{"formula": "TiCaF5", "sg": "C2/c, No. 15", "xc": "DFT-r2SCAN", "lattice parameter a [angstrom]": 9.077, "b-axis lattice constant [angstrom]": 6.605, "lattice parameter c [angstrom]": 7.662, "experimental value": "b = 6.614 Å (single crystal, X-ray diffraction, on the paper's own axes)"}
{"formula": "SiGe", "sg": "P3m1, No. 156", "case": "neutral point defect Ge_Si, 36-atom cell", "xc": "HSE06@PBE", "calculated max. energy gap near EF [eV]": 0.864, "calculated occupied-unoccupied gap [eV]": 0.864, "experimental value": "Si0.5Ge0.5 (alloy, amorphous): optical gap 1.43 eV (film, hydrogenated a-Si,Ge:H, about 50 at.% Ge, magnetron sputtered, Tauc plot)"}
{"formula": "PtFe8(100) surface", "sg": "I4/mmm, No. 139", "case": "4.3 Å film", "xc": "HISS", "calculated bandgap [eV]": 0.00}
{"formula": "SnPd2Ti", "case": "thin (110)-oriented layer, about 9 Å thick", "xc": "DFT-PBEsol", "lattice parameter a [angstrom]": 4.511, "b-axis lattice constant [angstrom]": 6.379, "nearest-neighbor distance averaged over all atoms [angstrom]": 2.676, "z_max − z_min of the atomic positions [angstrom]": 7.209}
{"formula": "Sr2CN2F2(10-11) surface", "sg": "P-3m1, No. 164", "case": "9.6 Å film", "xc": "HISS", "IP [eV]": 5.79}
{"formula": "AgPd(11-20) surface", "sg": "P-6m2, No. 187", "case": "4.2 Å film", "xc": "DFT-HSE06", "calculated bandgap [eV]": 0.00}
{"formula": "Al4GaIn3Sb8", "sg": "Pm, No. 6", "xc": "r2SCAN+D4", "calculated max. energy gap near EF [eV]": 0.681, "calculated occupied-unoccupied gap [eV]": 0.681}
{"formula": "NiPt2Co", "sg": "Pmm2, No. 25", "xc": "DFT-HSE06", "calculated bandgap [eV]": 0.00}
{"formula": "HfZrRuRh", "sg": "F-43m", "case": "(110) surface, 9.1 Å film", "xc": "DFT-HSE06", "average DOS within approximately ±0.2 eV of the Fermi level [states/eV per atom]": 0.380}
{"formula": "Ge6TeSe5", "sg": "Cm", "case": "(010) surface, 11.9 Å film", "xc": "LAK", "remark": "doubtful: it includes the strain energy of another functional's geometry", "γ_surf [J m-2]": 0.23}
{"formula": "Mg3In2SnO8", "sg": "Cm", "case": "neutral Li interstitial, 28-atom cell, from the pure elements", "xc": "MS0", "remark": "doubtful: it includes the strain energy of another functional's geometry", "formation enthalpy [eV]": -0.05}
{"formula": "Sn3Si5", "sg": "Pm, No. 6", "case": "point defect Al_Sn (site 1 of 3), 1 in 12", "xc": "DFT-HSE06", "remark": "doubtful: it includes the strain energy of another functional's geometry", "substitutional energy [eV]": 0.42}
{"formula": "Nb6Mo5Mn", "sg": "Immm", "xc": "HISS", "average DOS within approximately ±0.4 eV of the Fermi level [states/eV per atom]": 0.568}
{"formula": "Ag3K3Sb2", "sg": "R-3m, No. 166", "xc": "DD-r2SCANH", "calculated max. energy gap near EF [eV]": 2.016, "calculated occupied-unoccupied gap [eV]": 2.016}
{"formula": "ScAgP2O7", "sg": "C2", "case": "As substituting for P, 1 in 6", "xc": "AM05", "remark": "doubtful: it includes the strain energy of another functional's geometry", "substitutional energy [eV]": 3.96}
{"formula": "Sn2Se3Te", "sg": "Pm, No. 6", "case": "point defect Ge_Sn (next to 5 Se and 1 Te), 1 in 8", "xc": "optB86b-vdW", "remark": "doubtful: it includes the strain energy of another functional's geometry", "substitutional energy [eV]": 0.79}
{"formula": "D022 Al3Ti", "sg": "I4/mmm, No. 139", "case": "point defect Zr_Al (site 1 of 2), 1 in 27", "xc": "optB88-vdW", "remark": "doubtful: it includes the strain energy of another functional's geometry", "substitutional energy [eV]": 0.40}
{"formula": "BaBiS2F", "sg": "P4/nmm", "case": "(100) surface, 10.5 Å film", "xc": "DFT-PBEsol", "γ_surf [J m-2]": 0.54}
{"formula": "La14InAl", "sg": "P4/mmm", "case": "neutral In interstitial, 32-atom cell", "xc": "DFT-r2SCAN", "greatest distance moved by any host atom [angstrom]": 2.917}
{"formula": "Si3C2Ge(010) surface", "sg": "Cm, No. 8", "case": "6.2 Å film", "xc": "DFT-PBEsol", "average DOS within approximately ±0.2 eV of the Fermi level [states/eV per atom]": 0.237}
{"formula": "Al5Ni2La", "sg": "Immm, No. 71", "xc": "DFT-PBEsol", "calculated bandgap [eV]": 0.00}
{"formula": "ScPd5S", "sg": "P4/mmm", "case": "neutral Sc vacancy, 28-atom cell", "xc": "DFT-r2SCAN", "average DOS within approximately ±0.4 eV of the Fermi level [states/eV per atom]": 0.418}
{"formula": "Fr2VOF5", "sg": "I4mm", "case": "(100) surface, 12.7 Å film", "xc": "DFT-HSE06", "CBM depth below vacuum [eV]": 3.99}
{"formula": "NiPdF6", "sg": "R-3, No. 148", "case": "point defect Cu_Ni, 1 in 4", "xc": "DFT-r2SCAN", "total spin magnetic moment of the cell [μ_B]": 7, "maximum site-projected spin moment [μ_B]": 1.706}
{"formula": "TlKCl2(110) surface", "sg": "Fm-3m, No. 225", "case": "10.6 Å film", "xc": "DFT (LDA)", "remark": "doubtful: it includes the strain energy of another functional's geometry", "γ_surf [J m-2]": 0.25}
{"formula": "cubic RuSe2", "case": "neutral point defect Ru_Se, 24-atom cell, Se-rich", "xc": "DFT (LDA)", "remark": "doubtful: it includes the strain energy of another functional's geometry", "formation enthalpy [eV]": 5.19}
{"formula": "TaNa2CsSe4", "sg": "I-42m, No. 121", "xc": "MACE-MPA-0 (machine-learned potential)", "Voigt–Reuss–Hill shear modulus [GPa]": 7.78, "aggregate Young's modulus Y (VRH) [GPa]": 20.49, "elastic modulus C11 [GPa]": 33.32, "elastic modulus C12 [GPa]": 16.14, "elastic modulus C13 [GPa]": 12.90, "elastic modulus C33 [GPa]": 22.57}
{"formula": "TiZn3", "sg": "P63/mmc", "case": "(0001) surface, 10.7 Å film", "xc": "vdW-DF-C09", "vacuum work function [eV]": 3.76}
{"formula": "PdSe", "sg": "R3m, No. 160", "case": "neutral point defect Pd_Se, 30-atom cell, Se-rich", "xc": "DFT-r2SCAN", "formation enthalpy [eV]": 2.27}
{"formula": "Ga4IrFeY2", "sg": "Amm2, No. 38", "case": "neutral point defect Fe_Ga (next to 1 Fe, 1 Ga and 2 Ir), 32-atom cell", "xc": "DFT-r2SCAN", "remark": "not the ground state", "mean outward NN displacement Δr around the defect [angstrom]": 0.009, "greatest distance moved by any host atom [angstrom]": 0.197}
{"formula": "BaAs2Te2Se6(110) surface", "sg": "P-1, No. 2", "case": "8.6 Å film", "xc": "DFT-r2SCAN", "γ_surf [J m-2]": 0.14}
{"formula": "CuPd8", "case": "thin (110)-oriented layer, about 12 Å thick ({100} on the underlying cubic axes), with Au for the outermost Pd", "xc": "DFT-r2SCAN", "vacuum work function [eV]": 5.19}